- potassium indium bismuth chloride (K2InBiCl6) (R3, #146): MACE-MPA-0 (machine-learned potential) lowest optical phonon at the zone centre (negative if imaginary) 45.30 cm⁻¹
- IrPt (I41/amd): DFT (r2SCAN) bulk modulus 325 GPa; vs observed: Ir0.5Pt0.5 (fcc solid solution, Fm-3m): bulk modulus 321 GPa (300 K, synchrotron XRD in diamond anvil cell)
- Zn2PbCaO2S2 (P3m1, #156): hybrid DFT (HSE06) calculated smallest direct gap 3.404 eV
- intermetallic MnIr3Al2 (P-3m1, #164), at 10 GPa: PET-OMat-S (machine-learned potential) volume 13.3 Å³/atom
- Pb (Im-3m), +1% uniaxial strain along [001], other dimensions held: DFT (r2SCAN) density of states within about 0.2 eV of the Fermi level 0.575 states/eV per atom, mean Fermi velocity 13.46 10⁵ m/s, energy relative to the unstrained cell 0.231 meV/atom, uniaxial stress, positive in tension 0.274 GPa
- lutetium aluminum oxide (Lu6Al2O) (Fm-3m, #225): DFT (PBEsol) volume 21.5 Å³/atom
- Zn2Mg3S2Te3 (Imm2, #44): DFT (PBEsol) bulk modulus 49 GPa
- sodium silver copper telluride (Na2AgCuTe2) (P-6m2, #187): SevenNet-0 (machine-learned potential) energy of formation -0.50 eV/atom
- Mg3Zn3S5Se (P1), -2.4% uniaxial strain along [100]: hybrid DFT (HSE06) volume 21.6 Å³/atom
- rubidium chromium selenide (RbCrSe2) (R-3m, #166): DFT (PBEsol) hole mass (harmonic mean over directions) 1.706 m_e, shear modulus (Hill average) 28.87 GPa, Young's modulus (Hill average) 72.44 GPa, elastic constant C11 93.40 GPa, elastic constant C12 25.84 GPa, elastic constant C13 29.77 GPa
- Sn2BiScCa2O9 (Cmmm, #65): hybrid DFT (HSE06) calculated band gap 3.40 eV
- intermetallic ScCoZn (Imma, #74), -2% (100) biaxial strain: DFT (PBEsol) density of states within about 0.2 eV of the Fermi level 0.760 states/eV per atom, energy relative to the unstrained cell 8.258 meV/atom, mean in-plane stress, positive in tension -4.646 GPa